Calculated properties

Crystal & Symmetry & System & Method & Mean atomic volume [Å^3/atom] & experiment \\
\hline
Fe2Sb3 & R-3c & +0.75% biaxial strain in the (0001) plane & DFT (PBEsol) & 18.9 & - \\
Rb$_{3}$NbO$_{4}$ & I-42m & - & DFT (PBEsol) & 23.9 & - \\
Cs$_{2}$AgCuBr$_{6}$ & I4/mmm & biaxial ε$_{∥}$ = +3%, (001) plane & r2SCAN meta-GGA & 33.6 & - \\
Sn$_{2}$HgZnS$_{4}$ & Cm & - & MACE-MPA-0 (machine-learned potential) & 25.2 & - \\
cooperite (platinum(II) sulfide) & - & biaxial ε$_{∥}$ = -0.75%, (001) plane & PET-OMAD-S (machine-learned potential) & 18.1 & unstrained PtS (P42/mmc): volume = 18.36 Å³/atom (diffraction) \\
Cs$_{3}$KAg$_{2}$Sb$_{2}$ & Pm & - & r2SCAN meta-GGA & 40.6 & - \\
C$_{14}$H$_{8}$Te$_{2}$ & P2$_{1}$/c & - & r2SCAN+D4 & 13.0 & - \\
Cd2SeTe & P4/nmm & -1.5% uniaxial strain along [100] & r2SCAN meta-GGA & 25.6 & - \\
VRh & P4/mmm & +1% uniaxial strain along [100] & r2SCAN meta-GGA & 13.5 & unstrained VRh (P4/mmm): volume = 13.58 Å³/atom (diffraction) \\
CuVAl & I4mm & - & MACE-MPA-0 (machine-learned potential) & 13.0 & - \\
SnSi$_{3}$O$_{8}$ & C2 & - & rigid-ion Morse (force field) & 14.8 & - \\
C$_{10}$H$_{5}$Cl$_{2}$NO$_{2}$ & P-1 & - & HSE06+D3 & 11.8 & volume = 11.82 Å³/atom (173 K, diffraction) \\
HgSbAs & P3m1 & - & rev-vdW-DF2 & 26.6 & - \\
Ga2GeO5 & C2/c & - & r2SCAN meta-GGA & 11.2 & - \\
TiHf$_{2}$TaSi$_{4}$ & Pmmm & +0.75% uniaxial deformation along [100] & r2SCAN meta-GGA & 16.3 & - \\
zinc selenide (ZnSe) & P6$_{3}$mc & - & DFT (PBEsol) & 22.4 & ZnSe (F-43m): volume = 22.76 Å³/atom (diffraction) \\
GaBN$_{2}$ & P-4m2 & +1% uniaxial deformation along [110] & PET-MAD-S 1.6+D3(BJ) (machine-learned potential) & 8.3 & - \\
Pb$_2$Ru$_2$Dy & I4/mmm & - & PET-OMat-S (machine-learned potential) & 23.1 & - \\
Li$_{4}$Sc$_{3}$InTe$_{8}$ & C2/m & - & DFT (PBEsol) & 25.0 & - \\
K2Ti4O9 & C2/m & +1.2% uniaxial strain along [010] & SevenNet-l3i5 (machine-learned potential) & 13.9 & - \\
CdSnCu2O4 & Pmm2 & - & MACE-MPA-0 (machine-learned potential) & 15.9 & - \\
Na$_{2}$Zn$_{2}$BiAs & P-4m2 & - & r2SCAN meta-GGA & 23.5 & - \\
LiNbIrAl & P-42m & biaxial ε$_{∥}$ = -1.6%, (100) plane & r2SCAN meta-GGA & 14.5 & - \\
PtAsS & P2$_{1}$3 & - & WC & 17.6 & - \\
Co$_{5}$Pd & P-3m1 & - & DFT (PBEsol) & 11.2 & - \\
NbSn & I4/mmm & - & r2SCAN meta-GGA & 22.6 & - \\
Cd2Ge3O8 & C2/m & - & OFR2 & 11.4 & - \\
Ta6Mo & I4/mmm & -3% biaxial strain in the (110) plane & EAM (force field) & 17.1 & - \\
Zr2Ni2Cu & C2/c & - & r2SCAN meta-GGA & 15.4 & - \\
C$_{7}$H$_{5}$Br$_{2}$NO$_{2}$ & P-1 & - & r2SCAN+rVV10 & 11.8 & volume = 12.35 Å³/atom (293 K, diffraction) \\
Mg$_{2}$STe & I-42d & - & r2SCAN meta-GGA & 27.6 & - \\
chalcopyrite copper aluminum disulfide & - & biaxial ε$_{∥}$ = -1%, (001) plane & r2SCAN meta-GGA & 18.2 & unstrained CuAlS2 (I-42d): volume = 18.38 Å³/atom (diffraction) \\